How well do first-principles methods describe CrNb3S6 (P6322)?

### Debye temperature
| source | value | notes |
|---|---|---|
| r2SCAN | 482 K | calculated |
| experiment | 419 K | single crystal, calorimetric, low-temperature heat capacity |

### Lattice constant a
| source | value | notes |
|---|---|---|
| PBEsol | 5.711 Å | calculated |
| experiment | 5.74 Å | sqrt3 x sqrt3 Cr-intercalated 2H-NbS2, 293 K, single crystal X-ray diffraction |
| experiment | 5.741 Å | hexagonal Nb3CoS6 type, powder x-ray diffraction |

### Net moment
| source | value | notes |
|---|---|---|
| r2SCAN | 0.302 μB/atom | calculated |
| r²SCAN+rVV10 | 0.302 μB/atom | calculated |
| PBE | 0.301 μB/atom | calculated |
| BLYP | 0.301 μB/atom | calculated |
| experiment | 0.29 μB/atom | give or take 0.1, with its helix polarised by a field, at a low temperature, by magnetometry, on a single crystal |
| experiment | 0.27 μB | saturation moment per atom, magnetometry |
| experiment | 0.268 μB | saturation moment per atom, sqrt3 x sqrt3 Cr-intercalated 2H-NbS2, single crystal, 2 K, M(H) magnetometry |

### Lattice constant c
| source | value | notes |
|---|---|---|
| PBEsol | 11.89 Å | calculated |
| experiment | 12.076 Å | polycrystal, powder X-ray diffraction |
| experiment | 12.108 Å | sqrt3 x sqrt3 Cr-intercalated 2H-NbS2, 293 K, single crystal X-ray diffraction |
| experiment | 12.101 Å | hexagonal Nb3CoS6 type, powder x-ray diffraction |